DFT results

orthorhombic In2LiMg2 (Cmmm), non-spin-polarized by DFT-r2SCAN → average volume per atom 21.5 Å³/atom
monoclinic Br3IInK (Pm) by r2SCAN+rVV10 → average volume per atom 38.5 Å³/atom
tetragonal CuGa2Zn (P4/mmm) by DFT-r2SCAN → average volume per atom 14.6 Å³/atom
tetragonal magnesium germanium nitride (I-42d) by DFT-r2SCAN → average volume per atom 11.7 Å³/atom
orthorhombic DyGa2Pd (Cmcm) by DFT-r2SCAN → average volume per atom 18.2 Å³/atom
rhombohedral As3Cd4Rb (R-3m) by r2SCAN+rVV10 → average volume per atom 26.7 Å³/atom [observed: volume = 26.70 Å³/atom (200 K, diffraction)]
hexagonal MgPdSc (P-62m) by DFT-r2SCAN → average volume per atom 19.2 Å³/atom
hexagonal gallium monotelluride (P6_3/mmc) by r2SCAN+rVV10 → average volume per atom 30.6 Å³/atom [observed: GaTe (C2/m): volume = 29.94 Å³/atom (diffraction)]
orthorhombic dihydrogen monoxide (Pca2_1) by r2SCAN+rVV10 → average volume per atom 6.1 Å³/atom [observed: H2O (R-3): volume = 8.45 Å³/atom (diffraction)]
monoclinic B2C4Mg3N4 (C2/m) by r2SCAN+rVV10 → average volume per atom 11.6 Å³/atom
RbScSe2 (R-3m) by r2SCAN+rVV10 → average volume per atom 27.1 Å³/atom
tetragonal Ga4S4Si (I-4) by r2SCAN+rVV10 → average volume per atom 21.6 Å³/atom